DFT results

Compound  Symmetry  experimental value  Method  Average volume per atom [Å3/atom]
C2Si3  C2/m, No. 12  -  DFT-PBEsol  12.0
SiH  R-3m, No. 166  SiH (P-3m1): volume 17.15 Å³/atom (diffraction)  r²SCAN+D3(BJ)  15.7